DFT results

Calculations on In3Al2AsSb4 (C2) with PBEsol yield a formation energy of -0.13 eV atom⁻¹. With LDA, we obtain for H4AlInCl10 (P1) (remark: doubtful: it includes the strain energy of another functional's geometry) a formation energy of -1.12 eV atom⁻¹. With r2SCAN, we obtain for Ga substituting for Co in VCo3 (Pm-3m) (1 in 24) a density of states within about 0.4 eV of the Fermi energy of 0.781 states/eV per atom. Calculations on a (010)-oriented film of PdNi2P (~8 Å thick, indexed on the ordered crystal's axes, outermost Pd replaced by Pt) with PBEsol yield a mean distance to the closest neighbouring atom of 2.259 Å, a vertical distance between the top and bottom atoms of 6.978 Å and a minimum distance d_min from a substitution site to any atom in the rest of the slab of 2.337 Å. With optPBE-vdW, we obtain for neutral In on the Sb site (next to 1 Al and 3 In) in In3Al3P4Sb2 (P1) (24 atoms per supercell, pure elements as reference) (remark: doubtful: it includes the strain energy of another functional's geometry) a defect formation energy of 1.39 eV. With r2SCAN, we obtain for HfNiZn11 (P-1) an a-axis length of 4.960 Å, a unit-cell edge length b of 6.547 Å and a c of 6.578 Å. Calculations on CoPd2 (I4/mmm) with r2SCAN+rVV10 yield a total magnetic moment per atom of 0.91 μ_B/atom. Calculations on Ca2Pd3Sb (P63/mmc) with LDA (remark: doubtful: it includes the strain energy of another functional's geometry) yield a formation energy of -0.83 eV atom⁻¹. With r2SCAN, we obtain for a substitutional Ir impurity at the Co site in dimagnesium cobalt pentahydride (P4/nmm) (1 of 8 replaced) a computed largest gap near EF of 0.356 eV and a computed electronic gap between occupied and empty levels of 0.356 eV. In experiments on undoped Mg2CoH5 (P4/nmm), the band gap is 2.0 eV (empty Mg p-states to valence band edge, X-ray absorption and emission). With HSE06, we obtain for the (010) surface of Ag2GeSTe2 (Cmc21) (3.6 Å film) a computed band-gap energy of 2.27 eV. With r2SCAN, we obtain for the (001) surface plane of Ir5Al6 (Immm) (thickness t = 12.7 Å) a mean distance to the closest neighbouring atom of 2.527 Å, a distance between the top and bottom atomic planes of the slab of 10.79 Å and a separation of the closest pair of atoms of 2.473 Å. With HSE06, we obtain for a (11-20)-oriented film of iridium monoboride (about 14 Å thick, with rhodium in place of the outermost iridium) a density of states within about 0.2 eV of the Fermi energy of 0.311 states/eV per atom. With HISS, we obtain for Sc4GaAlN2 (P-6m2) a computed band-gap energy of 0.00 eV. Calculations on the (10-10) surface plane of Mg2PdGa3 (P63/mmc) (thickness t = 13.6 Å) with PET-OMat-S (machine-learned potential) yield a γ_surf of 0.53 J/m². Calculations on the (110) surface plane of TiNbWAl (P4mm) (thickness t = 9.2 Å) with HSE06 yield a WF of 4.72 eV. With optB88-vdW, we obtain for the (110) surface plane of Mg2Si3O8 (C2/m) (thickness t = 4.7 Å) an E_vac − E_VBM of 8.18 eV. With HSE06+D3, we obtain for Ba3PbO4 (P4mm) (remark: doubtful: the cell and its end members may not have kept one structure) a ΔE_mix vs. P4/nmm PbO and P4/nmm BaO of 5.327 meV atom⁻¹. Calculations on MgPd5Zn2 (I4/mmm) with HSE12s yield a density of states within about 0.4 eV of the Fermi energy of 0.171 states/eV per atom. With PBEsol, we obtain for a substitutional O impurity at the N site (next to 6 Mo) in NbMo2CrN4 (P3m1) (1 of 16 replaced) a ΔE_sub of -0.40 eV. Calculations on the (010) surface of IrCo5 (Cm) (3.8 Å film) with PBEsol yield a total magnetic moment per atom of 1.72 μ_B/atom. Calculations on a substitutional In impurity at the Al site in Ga3AlN4 (Fmm2) (1 of 4 replaced) with PBEsol yield a ΔE_sub of 3.32 eV. Calculations on DyAgSb2 (P4/nmm) with MS-B86bl yield a total magnetic moment per atom of 1.18 μ_B/atom. Experiment gives DyAgSb2 (P4/nmm) a saturation moment per atom of 2.525 μB (in a saturating field, in the basal plane, 2 K, magnetisation). Calculations on the (0001) surface plane of TaRu3 (R-3m) (thickness t = 8.8 Å) with r2SCAN yield a density of states within about 0.2 eV of the Fermi energy of 0.854 states/eV per atom. Calculations on a substitutional Cd impurity at the Ni site in FePt2Ni (P4/mmm) (dopant: Cd, 12.5%) with HSEsol yield a density of states within about 0.4 eV of the Fermi energy of 0.287 states/eV per atom, a spin polarisation of the electronic states near the Fermi level of -40.35 %, a net spin magnetic moment per cell of 42.53 μB and a highest spin moment of any atom of 3.724 μB. Calculations on a substitutional Ti impurity at the Hf site (12-fold site) in Hf3Ni7 (P-1) (dopant: Ti, 16.7%) with PBEsol yield a density of states within about 0.4 eV of the Fermi energy of 0.701 states/eV per atom. With HSE06, we obtain for neutral Ga on the Al site (site 2 of 2) in Ga2Al3P5 (I-4m2) (50 atoms per supercell, pure elements as reference) a defect formation energy of 0.44 eV. Calculations on the (100) surface plane of marcasite-type platinum dibismuthide (thickness t = 11.2 Å) with HISS+SOC yield a computed band-gap energy of 0.00 eV. As measured, bulk PtBi2 (Pa-3) has a band gap of 0 eV (a metal, no gap). With TM, we obtain for a neutral Y-site vacancy in MgY2ScC (P4/mmm) (30-site supercell) a density of states within about 0.4 eV of the Fermi energy of 0.939 states/eV per atom. Calculations on the (001) surface plane of CaPdAs2 (Cmcm) (thickness t = 9.3 Å) with BLYP yield a WF of 3.75 eV. Calculations on a substitutional Cl impurity at the Br site in K2RuBr6 (Fm-3m) (1 of 24 replaced) with HSE06 yield a net spin magnetic moment per cell of 8 μB and a highest spin moment of any atom of 1.679 μB. Calculations on the (11-20) surface plane of SrNiCuSi (P-6m2) (thickness t = 8.1 Å) with PBEsol yield a density of states within about 0.2 eV of the Fermi energy of 0.659 states/eV per atom. Calculations on a substitutional As impurity at the S site (site 1 of 4) in In3GaS4 (P2/m) (1 of 16 replaced) with r2SCAN yield a ΔE_sub of 2.17 eV.